formula, space group, system, method, remark, result, observed
Cd3Se2Te4Zn3, Cm, -, HSE, -, theoretical minimum direct band gap 1.208 eV, -
CsZnSbBr6, P312, -, r2SCAN+D3(BJ), -, heat of formation -1.2 eV atom⁻¹, -
SrZn2GaGe (strontium zinc gallium germanide), Fmm2, -, GGA-PBEsol, doubtful: it relaxed to a cell whose proportions differ from the given one's by over 8%, electronic density of states near the Fermi level (within about 0.4 eV) 0.234 states/eV per atom, -
N2OZr6, P-31m, -, LDA, -, heat of formation -1.7 eV atom⁻¹, -
Ba3Lu4O9 (barium lutetium oxide), R3, +2.4% biaxial strain in the (10-10) plane, r²SCAN, -, lowest optical phonon frequency at Γ (imaginary shown as negative) 29.75 cm^-1; mean high-frequency relative permittivity 3.974; static refractive index n(0) averaged over directions 1.993, -
Nb2MoO8 (niobium molybdenum oxide), P1, -, HSE, -, theoretical minimum direct band gap 3.788 eV, -
Al3As2N, Cmc21, -, GGA-PBEsol, -, directionally averaged hole effective mass (harmonic mean) 0.495 m₀; G_VRH 50.53 GPa; Young's modulus E in the Hill approximation 130.0 GPa; highest phonon frequency at q = 0 for the cell used in the calculation 617.0 cm^-1; excess enthalpy over a mechanical mixture of P63mc AlN and P63mc AlAs 119.5 meV per atom; polycrystalline Poisson's ratio ν (Hill average) 0.286, -
intermetallic AgNi2Au2Sn, Imm2, -, HSE, -, electronic density of states near the Fermi level (within about 0.4 eV) 0.481 states/eV per atom; highest phonon frequency at q = 0 for the cell used in the calculation 276.9 cm^-1, -
wurtzite boron monophosphide, -, +1.6% uniaxial strain along [11-20], GGA-PBEsol, without LO-TO splitting, highest-frequency Γ mode without LO–TO splitting 802 cm^-1, "unstrained BP (zinc blende, F-43m): highest zone-centre phonon 794 cm⁻¹ (300 K, Raman scattering)"
CaY2F8 (calcium yttrium fluoride), C2/m, -, r²SCAN, -, heat of formation -4.3 eV atom⁻¹, -
N2O2Pt, R-3m, -, LDA, doubtful: it relaxed to a cell whose proportions differ from the given one's by over 8%, lowest optical phonon frequency at Γ (imaginary shown as negative) 64.10 cm^-1; mean high-frequency relative permittivity 5.246; static refractive index n(0) averaged over directions 2.290; birefringence (ne − no) -0.851, -
Br2FLa, P63/mmc, +0.75% uniaxial strain along [11-20], HSE06+D3, without LO-TO splitting, highest-frequency Γ mode without LO–TO splitting 302 cm^-1, -
Pb3S2Se2Sn, Cmmm, -, mTASK, -, theoretical minimum direct band gap 0.784 eV, -
monoclinic gallium sesquisulfide, -, "+2.4% biaxial strain in the (001) plane, other dimensions held", DD-RSH-CAM, -, theoretical VBM–CBM gap 3.5 eV, unstrained Ga2S3 (Cc): band gap 2.8 eV
MgRuPdIn, F-43m, -, r²SCAN, -, lattice parameter along the a axis 6.345 angstrom; ρ_calc 9.011 g/cm3; average nearest-neighbor distance ⟨dNN⟩ 2.748 angstrom, -
BaMgOPo, P63mc, +1% biaxial strain in the (0001) plane, GGA-PBEsol, -, theoretical VBM–CBM gap 1.8 eV, -